Within PBEsol, TaTiNb$_2$Re$_4$ [No. 10] (1:1 superlattice) is found to have a ΔH$_f$ of -0.23 eV/atom.

Within r2SCAN, TiW2VC2 [Pm] is found to have a calculated bandgap of 0.00 eV.

RuPtNi$_2$Si$_2$Ge$_2$ [No. 6] (1:1 superlattice) was studied in PBE (remark: doubtful: the average over energy may be far from the value at the Fermi level itself, and can even change the other way), where its D(E) averaged from about 0.4 eV below to about 0.4 eV above E$_F$ equals 0.349 states/eV per atom.

FeNiB$_2$ [No. 26] (1:1 superlattice) was studied in PBEsol, where its calculated bandgap equals 0.00 eV.

Within PBE+D3(BJ), a sheet of Cd2PCl (two layers, turned 180°, Cd over Cd) is found to have a unit cell dimension a of 4.299 angstrom, an average nearest-neighbour interatomic distance of 2.547 angstrom, a thickness between the outermost atoms of 11.08 angstrom and an interlayer separation d (center to center) of 7.269 angstrom.

Within MACE-MPA-0 (machine-learned potential), CoNiTe$_4$ [No. 164] (2:2 superlattice) is found to have a cell volume per atom of 23.4 A^3/atom.

Within MS2, ordered TiSi$_{0.75}$Ge$_{0.25}$ [No. 47] is found to have a D(E) averaged from about 0.4 eV below to about 0.4 eV above E$_F$ of 0.557 states/eV per atom.

A 2D sheet of ordered GaTe$_{0.5}$Se$_{0.5}$ was studied in LDA+SOC (remark: doubtful), where its electron affinity χ equals 4.49 eV.

Within r2SCAN, a sheet of LuTlPI (two layers, turned 180°, Tl over Lu) (remark: doubtful) is found to have an electron affinity χ of 3.79 eV.

MoSTe [R3m] was studied in LDA, where its cell volume per atom equals 20.0 A^3/atom.

Hf$_3$CN [No. 155] was studied in MACE-MPA-0 (machine-learned potential), where its elastic stiffness coefficient c$_{44}$ equals 88.45 GPa and its maximum phonon frequency at Γ (simulation cell) equals 559.7 cm⁻¹.

Within PBE, TiCo2Al [P4/mmm] is found to have a ΔH$_f$ of -0.55 eV/atom. Experimentally, TiCo2Al (Fm-3m) has a formation enthalpy of -220 kJ/mol, or -0.57 eV/atom (powder, 298 K, high-temperature direct synthesis calorimetry).

TaVC$_2$ [No. 187] was studied in PBE, where its D$_{calc}$ equals 10.07 g cm⁻³, its average nearest-neighbour interatomic distance equals 2.176 angstrom, its unit cell dimension a equals 2.966 angstrom, its unit-cell edge length c equals 5.538 angstrom and its average distance between V and its 6 nearest neighbours equals 2.149 angstrom.

Within PET-OMAD-S (machine-learned potential), MoWO6 [P4mm] (1 + 1 superlattice) is found to have a maximum phonon frequency at Γ (simulation cell) of 994.8 cm⁻¹.

Within PBEsol, Na2TaNbO6 [Pmm2] (1 + 1 superlattice) (remark: doubtful) is found to have a directionally averaged hole effective mass (harmonic mean) of 1.605 m0.

CoNiPtCu$_3$ [No. 156] (1:1 superlattice) was studied in MACE-MPA-0 (machine-learned potential), where its B$_0$ equals 166 GPa.

ordered Mo$_{0.5}$W$_{0.5}$Si$_2$ [No. 123] (1:1 superlattice) was studied in PBEsol, where its D$_{calc}$ equals 8.122 g cm⁻³, its average nearest-neighbour interatomic distance equals 2.595 angstrom, its unit cell dimension a equals 3.200 angstrom, its unit-cell edge length c equals 7.828 angstrom, its average distance between Mo and its 10 nearest neighbours equals 2.606 angstrom and its average distance between W and its 10 nearest neighbours equals 2.613 angstrom.

ordered Mg$_{0.5}$Zn$_{0.5}$S$_{0.5}$Se$_{0.25}$Te$_{0.25}$ [No. 6] (1:1 superlattice) was studied in PBE, where its electron effective mass equals 0.18 m0.

PdPtGe2 [Pmc21] was studied in PBEsol, where its cell volume per atom equals 16.0 A^3/atom.

Within SCAN, rock-salt AlAs [Fm-3m] (remark: doubtful: it includes the strain energy of another functional's geometry) is found to have a ΔH$_f$ of -0.24 eV/atom. Experiment gives AlAs (F-43m) a formation enthalpy of -27.8 kcal/mol, or -0.603 eV/atom (298 K).

Within PBEsol, PdAuSn4Bi4 [C2] (1 + 1 superlattice) is found to have a cell volume per atom of 26.3 A^3/atom.

NiCuIn [P3m1] was studied in PET-OMat-S (machine-learned potential), where its ΔH$_f$ equals 0.25 eV/atom.

MoNiCuIr [No. 47] was studied in PBEsol, where its D$_{calc}$ equals 13.27 g cm⁻³, its average nearest-neighbour interatomic distance equals 2.607 angstrom, its unit cell dimension a equals 3.646 angstrom, its unit cell dimension b equals 3.728 angstrom, its unit-cell edge length c equals 3.779 angstrom and its average distance between Ir and its 12 nearest neighbours equals 2.629 angstrom.

Within WC, Fe$_3$Ni [No. 123] is found to have a D(E) averaged from about 0.4 eV below to about 0.4 eV above E$_F$ of 1.120 states/eV per atom, a DOS spin polarization near E$_F$ of -43.81 % and a largest local spin magnetic moment μ$_{spin}$ of 2.602 Bohr magnetons.

A 2D sheet of WSeTe (bilayer, 180° twist, Te on top of W) was studied in LDA (remark: doubtful), where its ionization potential (IP) equals 5.55 eV.

Within MACE-MPA-0+D3(BJ) (machine-learned potential), zinc-blende AlP [No. 216] is found to have a cell volume per atom of 20.1 A^3/atom.

ordered MoS$_{0.5}$SeTe$_{0.5}$ [No. 6] was studied in rev-vdW-DF2, where its calculated bandgap equals 0.62 eV.

Within LDA, Sn2Ge2SSeTe2 [Pm] (2 + 2 superlattice) is found to have a cell volume per atom of 25.6 A^3/atom.

Cd3HgS2Te2 [P3m1] was studied in LDA, where its B$_0$ equals 52 GPa.

A 2D sheet of ZrS$_2$ was studied in LDA, where its ΔH$_f$ equals -1.70 eV/atom.

Pb$_2$CSi [No. 160] was studied in WC, where its ΔH$_f$ equals 1.13 eV/atom.

In6PNAs4 [Pmm2] (1 + 1 superlattice) was studied in PBE+D3 (remark: doubtful), where its modulus of rigidity (Hill average) equals 27.51 GPa, its polycrystalline Young's modulus (Hill) equals 71.40 GPa, its ν$_{VRH}$ equals 0.297, its Vickers hardness predicted by an empirical model equals 4.155 GPa, its polycrystalline longitudinal elastic wave velocity v$_l$ equals 4.170 km/s and its S-wave velocity of the polycrystalline material equals 2.239 km/s.